Computed values

RbLi2BiBr5Cl (P1) by LDA (remark: doubtful: it includes the strain energy of another functional's geometry) -> ΔE$_{mix}$ vs. R-3 RbLi$_2$BiCl$_6$ and R-3 RbLi$_2$BiBr$_6$ 0.027 meV per atom
MgLuScIn (F-43m, #216) by HSE06 -> calculated band-gap energy 0.0 eV
alpha-PbBiVO$_5$, 10 GPa by PBEsol (remark: without LO-TO splitting) -> highest-frequency Γ mode without LO–TO splitting 869 cm^-1
V2Zn5Fe (C222) by r2SCAN -> lowest zone-centre optic mode frequency (negative when imaginary) 72.27 cm^-1
LaZrPO$_6$ (P312, #149) by HLE17 (remark: doubtful) -> directionally averaged hole effective mass (harmonic mean) 1.471 m0
Sn2NbS3Se3 (P3m1), at 2 GPa by rVV10 (remark: without LO-TO splitting) -> highest-frequency Γ mode without LO–TO splitting 332 cm^-1
TaCo$_3$ (Fmmm, #69) by HSE06 -> magnetic moment per atom 1.0 μB/atom
TiVGe (P-62m, #189) by TPSS -> magnetic moment per atom 0.3 μB/atom
TaZrWMo (F-43m, #216) by PET-OMAD-S (machine-learned potential) -> Voigt–Reuss–Hill shear modulus 34.13 GPa, modulus of elasticity (Hill average) 96.36 GPa, second-order elastic constant C$_{11}$ 239.6 GPa, second-order elastic constant C$_{12}$ 152.8 GPa, second-order elastic constant C$_{44}$ 29.05 GPa, Poisson's ratio from the Hill-averaged bulk and shear moduli 0.412
KSr$_2$O$_6$I (R-3, #148) by vdW-DF3-opt2 -> average electron effective mass 0.57 m0
ZnAl$_2$HfN$_4$ (I-42m, #121) by HSE06 -> calculated band-gap energy 3.7 eV
TiFeCoSi (F-43m, #216), biaxial ε$_∥$ = +1.5%, (001) plane by r2SCAN -> magnetic moment per atom 0.2 μB/atom; vs experimental value: unstrained TiFeCoSi (F-43m): saturation moment per atom = 0.3108 μB (magnetometry)
HgN$_6$ (C2, #5), lattice fixed to that of ZnN$_6$ by r2SCAN -> lowest zone-centre optic mode frequency (negative when imaginary) -41.56 cm^-1
Ba$_2$CaS$_3$ (Immm, #71) by PBEsol -> ΔH$_f$ -2.1 eV atom⁻¹
CV$_2$ (P-3m1, #164), [0001] axis strained uniaxially by +2% by LDA -> D(E) averaged from about 0.2 eV below to about 0.2 eV above E$_F$ 0.539 states/eV per atom, average v$_F$ 2.018 10⁵ m/s
AlAsS4 (I-4) by PBEsol -> static dielectric constant ε$_0$ 9
MgCd2S2Se (I-4m2), +0.8% biaxial strain in the (001) plane by r2SCAN -> lowest zone-centre optic mode frequency (negative when imaginary) 46.81 cm^-1, κ$_l$,avg (300 K) 7.137 W m⁻¹ K⁻¹, lattice thermal conductivity κ$_⊥$ (normal to c) at 300 K 8.014 W m⁻¹ K⁻¹, directionally averaged lattice thermal conductivity at 300 K without isotope scattering 7.316 W m⁻¹ K⁻¹
SrO2 (Cmcm) by B3LYP -> calculated smallest direct gap 5.054 eV
Rb2SrCdAs2 (P-4m2) by MS2 (remark: doubtful: it includes the strain energy of another functional's geometry) -> ΔH$_f$ -0.6 eV atom⁻¹
InGa4As5 (Imm2) by PBEsol -> compression modulus 66 GPa
L12-ordered Pt$_3$Ni, strained +6.75% in shear between [110] and [001] by r2SCAN (remark: without LO-TO splitting) -> highest-frequency Γ mode without LO–TO splitting 223 cm^-1
magnesium telluride (F-43m, #216) by PBEsol -> κ$_l$,avg (300 K) 11.16 W m⁻¹ K⁻¹, directionally averaged lattice thermal conductivity at 300 K without isotope scattering 11.52 W m⁻¹ K⁻¹
Cs$_2$ZrBr$_5$I (I4mm, #107), biaxial ε$_∥$ = -1.6%, (100) plane by SevenNet-l3i5 (machine-learned potential) -> cell volume per atom 40 A^3/atom
ordered Hf$_{0.8}$Zr$_{0.2}$SSe (P3m1, #156) by LDA (remark: doubtful: it includes the strain energy of another functional's geometry) -> ΔH$_f$ -1.5 eV atom⁻¹